Relaxed structures from a DFT study of Fe on Si's site in Si3N4 (P31c)

They can include metastable forms and reference structures, such as a clean host or a free molecule. Learned potentials proposed many of the starting structures, and made any amorphous part.

A periodic cell (FeN96Si71, charge +1, atomic moments summing to 2.8 μB), relaxed in r2SCAN:
168
Lattice="0 13.4278 0 11.6288 6.7139 0 -3.8763 6.7139 -11.2395" pbc="T T T"
Si -2.268 10.537 -11.236
Si 7.526 19.705 -11.222
N -2.725 8.874 -11.046
N 1.242 11.311 -11.024
N -2.447 13.447 -11.015
N 5.297 13.388 -11.026
N 1.212 15.564 -11.022
N -2.621 18.016 -11.025
N 5.161 18.096 -11.03
N 1.426 20.12 -11.022
N 5.08 22.279 -11.025
N 2.715 9.335 -9.708
N -1.702 11.121 -9.707
N 2.845 13.116 -9.708
N -1.154 16.047 -9.711
N 2.203 17.829 -9.711
N -1.03 19.842 -9.714
N 6.734 19.864 -9.692
N 6.062 24.535 -9.708
Si 1.314 12.303 -9.598
Si 6.119 12.838 -9.596
Si -1.628 12.865 -9.59
N 0 13.429 -9.594
N 7.756 13.41 -9.606
Si 0.317 15.13 -9.597
Si 8.073 15.098 -9.593
N 6.579 15.981 -9.649
Si -2.551 19.006 -9.603
Si 5.208 19.046 -9.57
Si 2.249 19.564 -9.598
N 3.88 20.147 -9.588
Si 4.189 21.852 -9.596
N -0.003 8.954 -8.75
N 3.863 15.66 -8.74
N 7.759 22.385 -8.739
Si -0.22 7.264 -8.434
Si 1.572 9.604 -8.432
Si -1.348 9.989 -8.426
Si 3.651 13.968 -8.43
Si -2.296 16.321 -8.433
Si 5.415 16.312 -8.404
Si 2.516 16.703 -8.428
Si 7.541 20.709 -8.406
Si 6.403 23.415 -8.428
N -2.628 8.824 -8.223
N 1.198 11.289 -8.216
N 5.298 13.449 -8.215
N -2.452 13.451 -8.206
N 1.242 15.544 -8.21
N -2.659 18.007 -8.213
N 5.089 18.007 -8.212
N 1.422 20.164 -8.215
N 5.126 22.254 -8.212
N -1.027 7.022 -6.901
N 2.185 9.029 -6.901
N -1.163 10.809 -6.901
N 6.594 10.81 -6.898
N 2.847 13.729 -6.899
N -1.683 15.741 -6.902
N 6.048 15.739 -6.885
N 2.716 17.524 -6.899
N 6.724 20.449 -6.892
Si 2.245 7.296 -6.79
Si 0.313 11.726 -6.787
Si 8.067 11.724 -6.793
N 0.002 13.427 -6.781
N 7.751 13.427 -6.793
Si -1.625 14.009 -6.784
Si 6.119 14 -6.786
Si 1.318 14.549 -6.788
Si 9.07 14.545 -6.789
Si 4.185 18.444 -6.784
N 3.876 20.143 -6.785
Si 5.192 21.266 -6.785
N 3.877 11.188 -5.932
N 0.002 17.906 -5.938
N 7.749 17.901 -5.935
Si -0.218 6.165 -5.625
Si 2.526 10.154 -5.624
Si 5.449 10.537 -5.62
Si 3.653 12.874 -5.621
Si -1.348 16.873 -5.634
Si 6.397 16.871 -5.615
Si 9.321 17.247 -5.627
Si 1.571 17.252 -5.622
Si 7.529 19.589 -5.619
N 1.423 6.694 -5.404
N 5.087 8.85 -5.401
N 1.246 11.313 -5.404
N 9 11.315 -5.407
N 5.299 13.4 -5.401
N 1.21 15.563 -5.404
N 8.952 15.562 -5.411
N 5.117 18.027 -5.403
N 9.173 20.118 -5.406
N -1.162 2.615 -4.105
N -1.026 6.411 -4.091
N 2.719 9.33 -4.093
N 6.067 11.109 -4.085
N 2.847 13.123 -4.088
N 6.589 16.047 -4.089
N 2.185 17.827 -4.089
N 9.946 17.818 -4.1
N 6.718 19.83 -4.091
Si 2.245 6.135 -3.981
N 3.873 6.714 -3.974
Si 4.191 8.415 -3.979
Si 1.318 12.303 -3.98
Si 9.074 12.308 -3.988
Si 6.122 12.845 -3.977
N -0.004 13.424 -3.973
N 7.754 13.425 -3.977
Si 0.31 15.124 -3.99
Si 8.061 15.129 -3.984
Si 5.187 19.018 -3.98
Si 10 19.548 -3.994
N 7.75 8.936 -3.125
N 0.003 8.955 -3.129
N 3.873 15.666 -3.123
Si 7.523 7.245 -2.812
Si -0.218 7.272 -2.823
Si 1.577 9.605 -2.82
Si 9.314 9.597 -2.849
Si 6.401 9.982 -2.811
Si 3.653 13.977 -2.813
Si 5.447 16.317 -2.811
Si 2.522 16.696 -2.821
Si 10.279 16.701 -2.818
N 1.42 6.73 -2.59
N 5.123 8.828 -2.592
N 1.213 11.289 -2.596
N 8.976 11.285 -2.601
N 5.294 13.447 -2.594
N 1.232 15.546 -2.597
N 8.993 15.549 -2.603
N 5.079 18.004 -2.595
N 9.159 20.114 -2.604
N 2.715 4.094 -1.283
N 6.724 7.014 -1.277
N 9.94 8.941 -1.337
N 2.196 9.032 -1.287
N 6.616 10.798 -1.272
N 2.847 13.744 -1.274
N 10.595 13.763 -1.283
N 6.059 15.74 -1.28
N 10.47 17.519 -1.281
Si 4.197 5.019 -1.171
N 3.878 6.716 -1.165
Si 9.996 7.21 -1.186
Si 2.256 7.304 -1.181
Si 5.197 7.838 -1.167
Si 0.325 11.705 -1.169
Si 8.074 11.735 -1.193
N 0.009 13.408 -1.167
N 7.749 13.431 -1.179
Si 6.115 14.007 -1.171
Si 1.309 14.545 -1.185
Si 9.052 14.567 -1.178
N 0.042 4.583 -0.319
N 3.886 11.191 -0.316
N 7.748 17.898 -0.315
Si 7.523 6.154 0
Fe 10.357 10.133 -0.04
Si 2.538 10.151 -0.006
Si 5.457 10.537 0
Si 3.658 12.878 -0.003
Si 6.397 16.864 -0.002
Si 9.323 17.252 -0.003

A periodic cell (FeN48Si35, charge +2, net moment 2 μB), relaxed in HSE06 with forces of up to 0.12 eV/Å left:
84
Lattice="3.8763 -6.7139 5.6197 -7.7525 0 5.6197 -3.8763 -6.7139 -5.6197" pbc="T T T"
N -3.886 -6.716 -3.975
N -2.651 -8.851 -2.611
N -6.33 -6.674 -2.593
N -2.628 -4.598 -2.602
N -1.682 -11.13 -1.315
N -5.013 -9.347 -1.266
N -8.792 -6.385 -1.262
N -1.036 -6.396 -1.285
N -5.557 -4.408 -1.264
N -1.168 -2.61 -1.271
Si -3.552 -8.435 -1.207
N -3.863 -6.738 -1.16
Si -5.505 -6.148 -1.159
Si -2.572 -5.587 -1.167
Fe -1.228 -10.059 0.001
Si -6.18 -9.597 0.002
Si -7.975 -7.26 0.002
Si -0.235 -7.141 0.023
Si -5.219 -3.274 0.017
Si -2.311 -2.889 0.007
N -2.538 -8.875 0.211
N -6.326 -6.742 0.219
N -2.676 -4.58 0.213
N -5.543 -9.029 1.528
N -8.793 -6.992 1.524
N -1.026 -7.011 1.547
N -5.037 -4.109 1.535
N -1.689 -2.318 1.538
N -1.183 -10.814 1.582
Si -10.306 -7.831 1.624
Si -5.503 -7.296 1.64
N -3.861 -6.734 1.637
Si -3.562 -5.018 1.642
Si 0.334 -11.757 1.659
Si -2.541 -7.834 1.685
Si -1.642 -0.591 1.651
N -3.898 -11.191 2.508
N -7.758 -4.471 2.496
N -0.003 -4.478 2.503
Si 1.557 -3.812 2.742
Si -4.109 -12.88 2.82
Si -5.247 -10.154 2.802
Si -7.97 -6.154 2.796
Si -0.23 -6.154 2.84
Si -6.181 -3.825 2.805
Si -9.093 -3.433 2.828
Si -1.358 -3.442 2.813
Si -2.366 -10.544 2.878
N -6.531 -11.303 3.022
N -2.675 -8.857 3.042
N -6.332 -6.693 3.024
N 1.418 -6.686 3.028
N -2.621 -4.612 3.023
N -6.558 -2.142 3.024
N -5.044 -9.332 4.342
N -5.562 -4.397 4.333
Si -6.455 -12.311 4.423
N -1.036 -6.414 4.352
Si -5.5 -6.122 4.434
Si -3.563 -8.401 4.47
N -3.88 -6.711 4.455
Si 2.247 -6.207 4.461
Si -2.563 -5.587 4.457
Si -7.434 -1.717 4.454
N -0.002 -8.95 5.318
N -7.737 -8.872 5.315
N -3.869 -2.227 5.304
Si -6.132 -9.595 5.632
Si -0.238 -7.271 5.634
Si -5.213 -3.268 5.6
N -6.689 -11.238 5.789
N -2.629 -8.829 5.841
N -6.329 -6.729 5.832
N 1.412 -6.735 5.847
N -2.672 -4.569 5.833
N -6.496 -2.114 5.833
N -5.04 -4.104 7.13
N -5.582 -9.024 7.159
N -1.035 -7.016 7.164
Si -3.566 -5.015 7.245
Si -2.561 -7.838 7.267
Si -5.502 -7.282 7.261
N -3.88 -6.715 7.267
N -3.876 -6.724 10.078

A periodic cell (FeN48Si35, charge -1, net moment 5 μB), relaxed in HSE06 with forces of up to 0.11 eV/Å left:
84
Lattice="3.8763 -6.7139 5.6197 -7.7525 0 5.6197 -3.8763 -6.7139 -5.6197" pbc="T T T"
N -3.861 -6.732 -3.98
N -2.69 -8.873 -2.602
N -6.34 -6.693 -2.584
N -2.589 -4.61 -2.589
N -1.688 -11.243 -1.431
N -5.044 -9.33 -1.291
N -8.791 -6.403 -1.269
N -1.026 -6.388 -1.265
N -1.154 -2.629 -1.275
Si -3.573 -8.399 -1.17
N -3.891 -6.685 -1.191
Si -5.517 -6.122 -1.16
Si -2.558 -5.585 -1.16
N -5.621 -4.393 -1.215
Fe -1.346 -10.04 -0.022
Si -6.173 -9.594 -0.002
Si -7.978 -7.261 0.004
Si -0.203 -7.249 0.003
Si -5.234 -3.263 0.02
Si -2.305 -2.88 0.004
N -2.723 -8.746 0.231
N -6.333 -6.744 0.225
N -2.68 -4.565 0.222
N -5.576 -9.025 1.542
N -8.776 -7.025 1.542
N -1.044 -7.01 1.525
N -5.027 -4.073 1.546
N -1.687 -2.308 1.534
Si -10.307 -7.851 1.645
Si -2.577 -7.824 1.634
Si -1.626 -0.566 1.643
Si 0.311 -11.735 1.671
N -1.147 -10.892 1.68
Si -5.509 -7.288 1.654
N -3.893 -6.687 1.677
Si -3.565 -5.001 1.653
N -3.876 -11.186 2.51
N -7.738 -4.478 2.496
N -0.016 -4.495 2.46
Si -4.103 -12.866 2.819
Si -2.302 -10.536 2.847
Si -5.218 -10.151 2.819
Si -7.979 -6.16 2.824
Si -0.229 -6.182 2.803
Si 1.56 -3.854 2.775
Si -6.176 -3.823 2.808
Si -9.086 -3.441 2.803
Si -1.342 -3.445 2.802
N -6.499 -11.314 3.025
N -2.666 -8.838 3.033
N 1.374 -6.806 3.02
N -6.332 -6.682 3.038
N -2.628 -4.594 3.034
N -6.547 -2.139 3.026
N -1.03 -6.404 4.348
N -5.549 -4.39 4.329
N -5.005 -9.349 4.351
Si 2.231 -6.194 4.401
Si -6.458 -12.302 4.457
Si -3.554 -8.41 4.453
N -3.874 -6.707 4.469
Si -5.504 -6.123 4.461
Si -2.558 -5.583 4.457
Si -7.433 -1.712 4.455
N -7.652 -8.86 5.245
N -0.005 -8.951 5.317
N -3.867 -2.227 5.298
Si -6.179 -9.593 5.613
Si -0.223 -7.263 5.624
Si -5.209 -3.266 5.601
N -6.569 -11.286 5.841
N -2.621 -8.802 5.846
N 1.426 -6.756 5.827
N -2.671 -4.567 5.842
N -6.489 -2.116 5.83
N -6.321 -6.661 5.866
N -5.522 -9.036 7.136
N -5.035 -4.081 7.117
N -1.03 -7.01 7.158
Si -2.564 -7.822 7.272
Si -5.512 -7.302 7.252
N -3.883 -6.704 7.278
Si -3.574 -5 7.268
N -3.876 -6.739 10.073

A periodic cell (FeN48Si35, charge -2, net moment 4 μB), relaxed in HSE06:
84
Lattice="3.8763 -6.7139 5.6197 -7.7525 0 5.6197 -3.8763 -6.7139 -5.6197" pbc="T T T"
N -3.854 -6.737 -3.988
N -2.7 -8.875 -2.609
N -6.349 -6.705 -2.581
N -2.582 -4.611 -2.593
N -5.044 -9.329 -1.292
N -8.793 -6.406 -1.268
N -1.027 -6.376 -1.26
N -1.15 -2.637 -1.275
Si -3.563 -8.397 -1.158
N -3.899 -6.673 -1.209
Si -5.52 -6.115 -1.165
Si -2.562 -5.582 -1.164
N -5.649 -4.389 -1.197
Fe -1.345 -10.052 -0.041
Si -6.168 -9.592 -0.001
Si -7.975 -7.26 0.003
Si -0.203 -7.259 0.003
Si -5.24 -3.261 0.021
Si -2.305 -2.879 0.004
N -2.756 -8.697 0.242
N -6.33 -6.743 0.226
N -2.684 -4.562 0.223
N -5.588 -9.022 1.549
N -8.769 -7.032 1.544
N -1.045 -7 1.528
N -5.023 -4.063 1.549
N -1.687 -2.305 1.533
Si -10.307 -7.856 1.645
Si -2.578 -7.821 1.629
Si -1.621 -0.557 1.642
Si 0.297 -11.727 1.667
N -1.16 -10.945 1.722
Si -5.506 -7.284 1.658
N -3.899 -6.672 1.698
Si -3.564 -4.996 1.658
N -3.881 -11.185 2.512
N -7.734 -4.48 2.493
N -0.018 -4.498 2.455
Si -4.104 -12.862 2.821
Si -2.299 -10.534 2.839
Si -5.219 -10.15 2.823
Si -7.982 -6.161 2.831
Si -0.222 -6.186 2.802
Si 1.562 -3.858 2.785
Si -6.174 -3.823 2.807
Si -9.086 -3.445 2.796
Si -1.334 -3.441 2.803
N -6.496 -11.319 3.027
N -2.664 -8.831 3.039
N 1.36 -6.853 3.024
N -6.331 -6.674 3.041
N -2.627 -4.586 3.039
N -6.545 -2.141 3.024
N 2.212 -4.578 4.13
N -1.03 -6.4 4.349
N -5.545 -4.388 4.325
N -4.997 -9.355 4.353
Si 2.233 -6.204 4.384
Si -6.465 -12.302 4.464
Si -3.555 -8.411 4.452
N -3.873 -6.705 4.477
Si -5.505 -6.122 4.469
Si -2.558 -5.58 4.461
Si -7.429 -1.718 4.456
N -7.618 -8.829 5.205
N -0.007 -8.952 5.318
N -3.862 -2.225 5.291
Si -6.195 -9.593 5.608
Si -0.222 -7.262 5.623
Si -5.202 -3.265 5.597
N -6.543 -11.295 5.85
N 1.428 -6.767 5.821
N -2.672 -4.565 5.847
N -6.482 -2.121 5.826
N -2.622 -8.795 5.851
N -6.322 -6.634 5.878
N -5.512 -9.04 7.131
N -5.035 -4.069 7.11
Si -5.519 -7.308 7.249
N -1.031 -7.008 7.158
Si -2.568 -7.816 7.274
N -3.888 -6.7 7.285
Si -3.583 -4.994 7.277
N -3.871 -6.755 10.074

A periodic cell (FeN48Si35, charge -3, net moment 3 μB), relaxed in HSE06 with forces of up to 0.12 eV/Å left:
84
Lattice="3.8763 -6.7139 5.6197 -7.7525 0 5.6197 -3.8763 -6.7139 -5.6197" pbc="T T T"
Si -5.459 -7.008 -3.978
N -3.731 -6.83 -4.002
N -2.639 -8.879 -2.573
N -2.608 -4.568 -2.599
N -6.404 -6.785 -2.516
N -1.641 -11.236 -1.385
N -5.014 -9.31 -1.279
N -8.8 -6.403 -1.259
N -1.035 -6.368 -1.267
N -5.612 -4.342 -1.283
N -1.15 -2.614 -1.269
Si -3.54 -8.366 -1.163
N -3.897 -6.641 -1.221
Si -5.527 -6.074 -1.194
Si -2.566 -5.543 -1.159
Si -6.141 -9.578 -0.001
Si -7.949 -7.255 -0.006
Si -0.243 -7.283 0.015
Si -5.25 -3.253 -0.019
Si -2.297 -2.803 0.043
N -2.735 -8.646 0.239
N -6.319 -6.699 0.222
N -2.671 -4.517 0.226
Fe -1.45 -10.128 0.355
N -8.722 -7.062 1.548
N -1.058 -6.956 1.54
N -5.04 -4.054 1.526
N -1.673 -2.216 1.544
N -5.575 -9 1.552
Si -5.497 -7.257 1.647
Si -3.559 -4.962 1.65
Si 0.362 -11.843 1.658
N -1.303 -11.647 1.722
Si -10.234 -7.931 1.651
Si -2.58 -7.808 1.653
N -3.895 -6.638 1.697
N -3.876 -11.177 2.502
N -7.745 -4.472 2.503
N 0.001 -4.455 2.484
Si -2.241 -10.515 2.667
Si -4.104 -12.858 2.833
Si -5.201 -10.137 2.83
Si -7.973 -6.161 2.831
Si -0.228 -6.138 2.801
Si -6.178 -3.814 2.8
Si -9.09 -3.418 2.806
Si -1.327 -3.371 2.784
Si 1.6 -3.854 2.857
N -6.485 -11.31 3.03
N 1.371 -6.783 3.005
N -6.327 -6.668 3.04
N -2.621 -4.546 3.032
N -6.549 -2.133 3.024
N -2.718 -8.806 3.055
N -1.036 -6.38 4.347
N -5.534 -4.385 4.316
N -5.041 -9.331 4.368
Si 2.234 -6.161 4.39
Si -2.559 -5.558 4.445
Si -6.464 -12.292 4.468
Si -3.582 -8.401 4.465
N -3.88 -6.683 4.489
Si -5.509 -6.117 4.467
Si -7.424 -1.708 4.468
N -7.711 -8.886 5.318
N -0.023 -8.938 5.31
N -3.84 -2.225 5.295
Si -6.239 -9.585 5.63
Si -0.229 -7.256 5.618
Si -5.174 -3.28 5.6
N 1.416 -6.799 5.768
N -2.664 -4.551 5.842
N -6.452 -2.15 5.812
N -6.525 -11.298 5.864
N -2.637 -8.794 5.852
N -6.34 -6.658 5.855
N -5.514 -9.022 7.138
N -5.022 -4.075 7.131
Si -5.525 -7.288 7.243
N -1.04 -6.993 7.156
Si -2.568 -7.811 7.27
N -3.887 -6.692 7.28
Si -3.563 -4.989 7.277
N -3.87 -6.741 10.071

A periodic cell (FeN48Si35, charge -4, net moment 2 μB), relaxed in HSE06 with forces of up to 0.16 eV/Å left:
84
Lattice="3.8763 -6.7139 5.6197 -7.7525 0 5.6197 -3.8763 -6.7139 -5.6197" pbc="T T T"
Si -5.452 -6.944 -3.975
N -3.712 -6.81 -4.021
N -2.645 -8.872 -2.583
N -2.616 -4.568 -2.597
N -6.42 -6.828 -2.493
N -1.65 -11.209 -1.367
N -5.016 -9.318 -1.281
N -8.802 -6.414 -1.263
N -1.036 -6.37 -1.27
N -5.609 -4.346 -1.284
N -1.152 -2.611 -1.269
Si -3.534 -8.378 -1.157
N -3.898 -6.652 -1.222
Si -5.528 -6.076 -1.205
Si -2.572 -5.548 -1.167
Si -6.136 -9.58 0.001
Si -7.939 -7.257 -0.011
Si -0.249 -7.297 0.013
Si -5.257 -3.261 -0.024
Si -2.299 -2.796 0.047
N -2.735 -8.68 0.235
N -6.312 -6.7 0.223
N -2.671 -4.517 0.221
Fe -1.386 -10.182 0.48
N -8.705 -7.071 1.545
N -1.057 -6.952 1.535
N -5.042 -4.057 1.528
N -1.669 -2.215 1.542
Si 0.312 -11.779 1.649
N -5.577 -9.002 1.555
Si -10.235 -7.914 1.646
Si -2.56 -7.846 1.644
Si -5.485 -7.257 1.646
Si -3.557 -4.972 1.642
N -1.369 -11.783 1.747
N -3.883 -6.647 1.689
N -3.857 -11.171 2.518
N -7.751 -4.468 2.506
N 0.002 -4.451 2.484
Si -2.188 -10.479 2.627
Si -4.092 -12.853 2.836
Si -5.179 -10.135 2.837
Si -7.974 -6.162 2.828
Si -0.228 -6.136 2.794
Si -6.182 -3.812 2.798
Si -9.106 -3.417 2.807
Si -1.329 -3.366 2.777
Si 1.602 -3.844 2.866
N -6.474 -11.311 3.027
N 1.375 -6.766 3
N -6.321 -6.659 3.036
N -2.622 -4.547 3.027
N -6.549 -2.129 3.023
N -2.767 -8.788 3.064
N -1.037 -6.383 4.342
N -5.541 -4.378 4.318
N -5.051 -9.328 4.378
Si 2.23 -6.137 4.393
Si -2.56 -5.558 4.44
Si -6.459 -12.293 4.467
Si -3.601 -8.394 4.472
N -3.887 -6.671 4.499
Si -5.514 -6.11 4.469
Si -7.43 -1.7 4.466
N -7.709 -8.884 5.294
N -0.031 -8.944 5.314
N -3.836 -2.229 5.294
Si -6.259 -9.589 5.634
Si -0.229 -7.26 5.614
Si -5.175 -3.275 5.603
N 1.416 -6.825 5.747
N -2.661 -4.552 5.839
N -6.45 -2.143 5.806
N -6.5 -11.305 5.857
N -2.641 -8.792 5.853
N -6.345 -6.649 5.855
N -5.515 -9.016 7.139
N -5.019 -4.07 7.133
Si -5.527 -7.284 7.24
N -1.039 -6.987 7.153
Si -2.566 -7.806 7.268
N -3.886 -6.687 7.278
Si -3.558 -4.984 7.279
N -3.875 -6.733 10.059

A periodic cell (FeN48Si35), relaxed in HSE06 with forces of up to 0.15 eV/Å left:
84
Lattice="3.8763 -6.7139 5.6197 -7.7525 0 5.6197 -3.8763 -6.7139 -5.6197" pbc="T T T"
N -3.879 -6.721 -3.979
N -2.675 -8.864 -2.609
N -6.335 -6.688 -2.59
N -2.61 -4.614 -2.601
N -1.696 -11.168 -1.345
N -5.02 -9.341 -1.274
N -8.79 -6.393 -1.263
N -1.027 -6.393 -1.28
N -5.579 -4.404 -1.26
N -1.159 -2.627 -1.275
Si -3.526 -8.438 -1.155
N -3.872 -6.726 -1.172
Si -5.502 -6.141 -1.165
Si -2.565 -5.596 -1.166
Fe -1.19 -10.072 -0.014
Si -6.172 -9.597 -0.003
Si -7.977 -7.265 0.005
Si -0.245 -7.22 0.018
Si -5.224 -3.277 0.008
Si -2.307 -2.892 0.004
N -2.567 -8.821 0.206
N -6.33 -6.745 0.217
N -2.68 -4.579 0.215
N -5.564 -9.029 1.536
N -8.79 -7.013 1.532
N -1.032 -7.006 1.548
N -5.031 -4.1 1.534
N -1.69 -2.317 1.535
N -1.157 -10.818 1.604
Si -2.547 -7.858 1.627
Si -10.315 -7.845 1.638
Si -5.503 -7.294 1.642
N -3.871 -6.727 1.647
Si -3.561 -5.025 1.645
Si -1.636 -0.584 1.645
Si 0.304 -11.738 1.663
N -3.883 -11.19 2.505
N -7.748 -4.477 2.491
N -0.011 -4.483 2.478
Si -4.104 -12.873 2.819
Si -2.325 -10.531 2.834
Si -5.229 -10.158 2.806
Si -7.974 -6.161 2.807
Si -0.227 -6.161 2.823
Si -6.176 -3.832 2.804
Si 1.558 -3.836 2.788
Si -9.093 -3.445 2.814
Si -1.347 -3.443 2.813
N -6.51 -11.315 3.019
N -2.673 -8.847 3.034
N -6.331 -6.692 3.028
N 1.403 -6.73 3.025
N -2.627 -4.604 3.028
N -6.551 -2.146 3.021
N -5.024 -9.348 4.345
N -5.563 -4.401 4.335
Si -6.462 -12.313 4.435
N -1.032 -6.407 4.353
Si 2.241 -6.166 4.435
Si -3.558 -8.41 4.454
N -3.879 -6.713 4.461
Si -5.509 -6.133 4.453
Si -2.562 -5.588 4.455
Si -7.434 -1.717 4.451
N -0.001 -8.954 5.315
N -7.707 -8.891 5.305
N -3.871 -2.235 5.305
Si -6.157 -9.591 5.621
Si -0.228 -7.269 5.628
Si -5.218 -3.274 5.608
N -6.662 -11.257 5.798
N -2.625 -8.824 5.838
N 1.422 -6.752 5.834
N -6.337 -6.719 5.843
N -2.679 -4.569 5.835
N -6.495 -2.116 5.83
N -5.043 -4.097 7.133
N -5.552 -9.035 7.15
N -1.031 -7.017 7.162
Si -2.563 -7.835 7.263
Si -5.512 -7.294 7.257
N -3.882 -6.715 7.268
Si -3.574 -5.011 7.257
N -3.88 -6.737 10.072

A periodic cell (FeN48Si35, net moment 4 μB), relaxed in HSE06:
84
Lattice="3.8763 -6.7139 5.6197 -7.7525 0 5.6197 -3.8763 -6.7139 -5.6197" pbc="T T T"
N -3.867 -6.734 -3.98
N -2.667 -8.868 -2.607
N -6.335 -6.693 -2.589
N -2.601 -4.61 -2.599
N -1.674 -11.219 -1.407
N -5.018 -9.34 -1.274
N -8.789 -6.402 -1.267
N -1.033 -6.387 -1.273
N -1.158 -2.628 -1.272
Si -3.554 -8.403 -1.188
N -3.883 -6.701 -1.186
Si -5.514 -6.131 -1.163
Si -2.568 -5.58 -1.167
N -5.603 -4.4 -1.228
Fe -1.3 -10.026 -0.043
Si -6.17 -9.6 0
Si -7.976 -7.267 0.001
Si -0.238 -7.205 0.016
Si -5.231 -3.272 0.019
Si -2.307 -2.885 0.008
N -2.616 -8.744 0.204
N -6.329 -6.749 0.219
N -2.678 -4.573 0.221
N -5.556 -9.028 1.535
N -8.78 -7.021 1.534
N -1.039 -7.006 1.541
N -5.03 -4.088 1.545
N -1.683 -2.318 1.538
N -1.154 -10.872 1.649
Si -10.306 -7.849 1.633
Si -5.508 -7.293 1.646
Si -1.629 -0.58 1.643
Si 0.302 -11.743 1.668
Si -2.564 -7.823 1.654
N -3.884 -6.703 1.662
Si -3.563 -5.006 1.651
N -3.88 -11.19 2.516
N -7.745 -4.48 2.495
N -0.006 -4.497 2.481
Si -4.102 -12.874 2.819
Si -2.308 -10.548 2.847
Si -5.227 -10.158 2.81
Si -7.979 -6.161 2.811
Si -0.226 -6.177 2.824
Si -6.179 -3.828 2.806
Si 1.565 -3.846 2.767
Si -9.088 -3.445 2.814
Si -1.339 -3.447 2.811
N -6.509 -11.317 3.023
N -2.675 -8.851 3.029
N 1.386 -6.78 3.021
N -6.335 -6.691 3.03
N -2.623 -4.601 3.032
N -6.55 -2.145 3.024
N -5.029 -9.339 4.345
N -5.559 -4.4 4.331
Si -6.455 -12.311 4.447
N -1.031 -6.412 4.353
Si 2.241 -6.199 4.416
Si -5.505 -6.131 4.447
Si -3.557 -8.412 4.455
N -3.879 -6.713 4.463
Si -2.559 -5.591 4.456
Si -7.432 -1.718 4.453
N -0.005 -8.956 5.32
N -7.686 -8.86 5.257
N -3.865 -2.235 5.301
Si -6.156 -9.61 5.626
Si -0.225 -7.271 5.63
Si -5.209 -3.275 5.601
N -6.609 -11.274 5.824
N -2.626 -8.816 5.842
N 1.425 -6.756 5.829
N -6.332 -6.719 5.841
N -2.667 -4.574 5.836
N -6.488 -2.122 5.827
N -5.544 -9.044 7.144
N -5.037 -4.1 7.118
N -1.033 -7.014 7.161
Si -2.563 -7.832 7.268
Si -5.511 -7.309 7.257
N -3.886 -6.714 7.271
Si -3.568 -5.011 7.257
N -3.873 -6.741 10.07

A periodic cell (FeN48Si35, charge +1, net moment 1 μB), relaxed in HSE06 with forces of up to 0.14 eV/Å left:
84
Lattice="3.8763 -6.7139 5.6197 -7.7525 0 5.6197 -3.8763 -6.7139 -5.6197" pbc="T T T"
N -3.884 -6.717 -3.976
N -2.663 -8.861 -2.61
N -6.331 -6.682 -2.59
N -2.622 -4.602 -2.602
N -1.714 -11.152 -1.319
N -5.011 -9.348 -1.271
N -8.79 -6.393 -1.264
N -1.033 -6.397 -1.283
N -5.565 -4.411 -1.27
N -1.162 -2.619 -1.271
Si -3.533 -8.441 -1.18
N -3.864 -6.737 -1.164
Si -5.5 -6.149 -1.161
Si -2.569 -5.591 -1.168
Fe -1.201 -10.044 -0.012
Si -6.174 -9.602 -0.003
Si -7.976 -7.265 0.003
Si -0.236 -7.178 0.019
Si -5.221 -3.28 0.007
Si -2.309 -2.89 0.006
N -2.537 -8.856 0.207
N -6.327 -6.747 0.219
N -2.677 -4.58 0.213
N -5.552 -9.031 1.529
N -8.79 -7.005 1.528
N -1.028 -7.015 1.545
N -5.035 -4.108 1.531
N -1.689 -2.318 1.538
N -1.175 -10.809 1.57
Si -10.312 -7.838 1.632
Si -5.5 -7.298 1.641
N -3.862 -6.733 1.641
Si -3.561 -5.022 1.642
Si -1.64 -0.589 1.647
Si 0.318 -11.745 1.658
Si -2.543 -7.852 1.657
N -3.892 -11.197 2.505
N -7.753 -4.475 2.494
N -0.012 -4.482 2.48
Si -4.106 -12.883 2.817
Si -2.347 -10.545 2.848
Si -5.237 -10.159 2.802
Si -7.972 -6.158 2.801
Si -0.228 -6.158 2.828
Si -6.178 -3.83 2.804
Si 1.552 -3.832 2.774
Si -9.092 -3.438 2.823
Si -1.355 -3.447 2.812
N -6.52 -11.309 3.022
N -2.671 -8.858 3.036
N -6.332 -6.696 3.025
N 1.412 -6.705 3.026
N -2.628 -4.61 3.027
N -6.554 -2.146 3.022
N -5.035 -9.34 4.341
N -1.033 -6.412 4.349
N -5.562 -4.401 4.334
Si -6.456 -12.314 4.429
Si 2.244 -6.177 4.449
Si -5.503 -6.13 4.442
Si -3.558 -8.411 4.461
N -3.878 -6.716 4.457
Si -2.562 -5.591 4.456
Si -7.433 -1.716 4.452
N -0.002 -8.954 5.314
N -7.719 -8.882 5.305
N -3.87 -2.235 5.309
Si -6.139 -9.597 5.628
Si -0.23 -7.27 5.628
Si -5.216 -3.275 5.608
N -6.664 -11.25 5.797
N -2.626 -8.831 5.839
N -6.331 -6.725 5.837
N 1.419 -6.745 5.84
N -2.676 -4.573 5.836
N -6.495 -2.116 5.832
N -5.043 -4.102 7.137
N -5.568 -9.03 7.155
N -1.032 -7.022 7.16
Si -2.561 -7.84 7.264
Si -5.506 -7.288 7.261
N -3.879 -6.718 7.267
Si -3.572 -5.015 7.253
N -3.878 -6.73 10.077
